We ran PET-OMat-S+D3(BJ) (machine-learned potential) on monoclinic Ba2Er2O5 (space group C2/m) and found that its V/N is 17 Å³/atom.

When Ca4Ga2Al (space group R-3m) is calculated with r²SCAN, the 300 K lattice-scattering resistivity in the basal plane is 37.79 uOhm cm, the ρc (phonon-limited, 300 K) is 54.31 uOhm cm, the λe-ph is 0.322 and the electronic MFP λe (T = 300 K) is 7.042 nm.

When tetragonal CaCuMnGe2 (space group I-4m2) is calculated with mBEEF, the electronic density of states near the Fermi level (within about 0.2 eV) is 0.288 states/eV per atom, the spin polarisation in the vicinity of the Fermi level is 19.48 % and the max. atomic spin moment ms is 3.820 μB.

We ran r²SCAN on rhombohedral In4AlAs3Sb2 (space group R3m) ((0001) plane strained biaxially by +1.5%, remaining dimensions unchanged) and found that its electronic density of states near the Fermi level (within about 0.2 eV) is 0.033 states/eV per atom, its total energy per atom referenced to zero strain is 5.126 meV/atom and its mean in-plane stress σ∥ (positive = tensile) is 1.764 GPa.

We ran LDA on monoclinic B2SiGe3P2 (space group C2) and found that its V/N is 16 Å³/atom.

When trigonal HfZrPtSe6 (space group P3m1) is calculated with r2SCAN+D3(BJ), the V/N is 24 Å³/atom.

When monoclinic Sb2SSe2 (space group C2/m) is calculated with MACE-MPA-0+D3(BJ) (machine-learned potential) (remark: doubtful: it relaxed to a cell whose proportions differ from the given one's by over 8%), the V/N is 27 Å³/atom.

We ran PET-OMat-S (machine-learned potential) on trigonal Pd3PtAg2S6 (space group P-3m1) (under 16 GPa) (remark: without LO-TO splitting) and found that its highest Γ-point phonon frequency is 376 cm^-1.

When tetragonal LiHg2AlSe4 (space group I-4) is calculated with r²SCAN, the orientationally averaged effective hole mass (harmonic average) is 0.394 mₑ.

When wolframite-type NiMoO4 (space group P2/c) (ε_biax = +1% in the (010) plane) is calculated with HSE06 (remark: not the ground state), the lowest zone-center optical phonon frequency (negative if imaginary) is 94.92 cm^-1.

When tetragonal LaSc2Cu (space group P4mm) (cell parameters taken from LaY2Cu) is calculated with HSE06, the electronic density of states near the Fermi level (within about 0.2 eV) is 1.355 states/eV per atom and the average Fermi velocity is 1.848 10⁵ m/s.

We ran rev-vdW-DF2 on monoclinic Li4Ag3AuS4 (space group C2/m) and found that its orientationally averaged effective hole mass (harmonic average) is 0.464 mₑ.

When monoclinic SnSTe (space group C2/m) ((100) plane strained biaxially by +1.6%, remaining dimensions unchanged) is calculated with rVV10, the lowest zone-center optical phonon frequency (negative if imaginary) is 50.09 cm^-1.

We ran rVV10 on rhombohedral Ge2BiNbO6 (space group R3) and found that its bulk modulus K is 44 GPa.

When trigonal ZrSiC2 (space group P3m1) is calculated with PBEsol (remark: doubtful), the effective mass of electrons is 0.24 mₑ.

When tetragonal Ag2GaBO4 (space group I-4) (ε_biax = +0.75% in the (001) plane) is calculated with MACE-MPA-0+D3(BJ) (machine-learned potential), the V/N is 11 Å³/atom.

When ScAuO2 (space group R-3m) is calculated with PBEsol (remark: without LO-TO splitting), the highest Γ-point phonon frequency is 664 cm^-1.

When zircon ScVO4 is calculated with LDA+U, the theoretical electronic band gap is 2.6 eV. As measured, it has an optical gap of 3.49 eV (77 K, lowest band of the luminescence excitation spectrum).

When monoclinic Ga2In2Te5Se (space group Cm) is calculated with r2SCAN+D3(BJ), the V/N is 31 Å³/atom.

When InSb (ε_biax = +4.5% in the (111) plane) is calculated with PET-OMat-S (machine-learned potential), the total energy per atom referenced to zero strain is 32.03 meV/atom and the mean in-plane stress σ∥ (positive = tensile) is 2.986 GPa.

We ran AM05 on trigonal LiTlS (space group P3m1) and found that its theoretical Eg (direct) is 1.924 eV.

When tetragonal Y2BiO2 (space group I4/mmm) is calculated with LDA, the electronic density of states near the Fermi level (within about 0.2 eV) is 0.122 states/eV per atom.

When monoclinic ZrTiSnS6 (space group Cm) is calculated with r2SCAN+rVV10, the E_f is -1.3 eV per atom.

When orthorhombic Ba2PtCu (space group Amm2) is calculated with PBEsol, the isotropic Poisson ratio (VRH) is 0.299, the longitudinal wave speed cL in a polycrystal is 2.632 km s⁻¹, the polycrystalline shear wave velocity is 1.410 km s⁻¹ and the elastic-constant Debye temperature TD is 152.5 K.